LAK gives ordered NiGe$_{0.5}$Si$_{0.5}$ (P2$_1$/m) ((001) plane strained biaxially by +2%) a density of states within about 0.2 eV of the Fermi level of 0.252 states/eV per atom.

DFT-LDA gives L10 iron platinum (P4/mmm) a density of states within about 0.2 eV of the Fermi level of 0.702 states/eV per atom, a mean Fermi velocity of 4.720 10⁵ m/s, a spin polarisation near the Fermi level of -40.08 % and a largest spin moment on one atom of 2.909 μB. Experimentally, FePt (P4/mmm) has an ordered moment of 2.8 μB (for Fe, by neutron diffraction, on a bulk sample).

WC gives RuCu$_3$Al (I4mm) (at the lattice parameters of CoCu$_3$Al) a density of states within about 0.2 eV of the Fermi level of 0.686 states/eV per atom.

GGA-PBEsol predicts that Rb$_2$CoF$_4$ (I4/mmm) (uniaxially strained by +2% along [110]) has a density of states within about 0.2 eV of the Fermi level of 0.780 states/eV per atom, a spin polarisation near the Fermi level of -100 %, a largest spin moment on one atom of 2.672 μB, an energy relative to the unstrained cell of 1.092 meV/atom and a uniaxial stress, positive in tension of 1.204 GPa.

GGA-PBEsol predicts that titanium monoboride (I4$_1$/amd) has a density of states within about 0.2 eV of the Fermi level of 0.555 states/eV per atom, a shear modulus (Hill average) of 199.7 GPa, a Young's modulus (Hill average) of 459.9 GPa, an elastic constant C11 of 474.1 GPa, an elastic constant C12 of 97.99 GPa and an elastic constant C13 of 95.46 GPa. In the lab, TiB (Pnma) shows a Young's modulus of 467 GPa (whisker).

GGA-PBEsol predicts that Ti$_3$Ga (Cmcm) (at the lattice parameters of Ti$_3$Pb) (remark: doubtful: the average over energy may be far from the value at the Fermi level itself, and can even change the other way) has a density of states within about 0.2 eV of the Fermi level of 1.081 states/eV per atom.

HSE06+D3(BJ) gives Ti$_3$S$_4$Te$_2$ (P$\bar{3}$m1) ((0001) plane strained biaxially by -2.25%) a density of states within about 0.2 eV of the Fermi level of 0.238 states/eV per atom.

PBEsol+SOC predicts that WIrCoCu (F$\bar{4}$3m) (remark: doubtful) has a density of states within about 0.2 eV of the Fermi level of 0.634 states/eV per atom and a largest spin moment on one atom of 0.897 μB.

TM predicts that ZrTiSe$_2$Te$_2$ (P3m1) (at a pressure of 1.5 GPa) has a density of states within about 0.2 eV of the Fermi level of 0.320 states/eV per atom.

r2SCAN meta-GGA gives NaAu2PO4 (I-42m) a density of states within about 0.2 eV of the Fermi level of 0.093 states/eV per atom.

OFR2 gives Co$_2$AuSn$_4$ (R$\bar{3}$m) (at a pressure of 5 GPa) a density of states within about 0.2 eV of the Fermi level of 0.479 states/eV per atom.

GGA-PBEsol predicts that NbO2 (I41/amd) has a density of states within about 0.2 eV of the Fermi level of 0.248 states/eV per atom, a shear modulus (Hill average) of 102.7 GPa, a Young's modulus (Hill average) of 263.2 GPa, an energy relative to the I41/a structure of 18.52 meV/atom, a Poisson's ratio (Hill average) of 0.282 and a longitudinal speed of sound in a polycrystal of 7.541 km/s. In experiments on NbO2 (tetragonal, I41/a), the shear modulus is 97.19 GPa (296 K, Hill average from single-crystal constants, ultrasonic pulse), the Poisson's ratio is 0.319 (296 K, Hill average from single-crystal constants, ultrasonic pulse) and the longitudinal speed of sound is 7.877 km/s (298 K, Hill average from single-crystal constants, ultrasonic pulse).